Calculated properties

[PBEsol] LaPtInSn2 (P4/nmm): volume = 24.9 A^3/atom
[BEEF-vdW] Ba2(PO4)I (P21/c): volume = 23.9 A^3/atom
[r²SCAN+rVV10] wurtzite aluminum antimonide (P63mc, hexagonal): volume = 29.2 A^3/atom; vs measured: AlSb (F-43m): volume = 28.86 Å³/atom (diffraction)
[rev-vdW-DF2] chalcopyrite zinc silicon phosphide: volume = 19.1 A^3/atom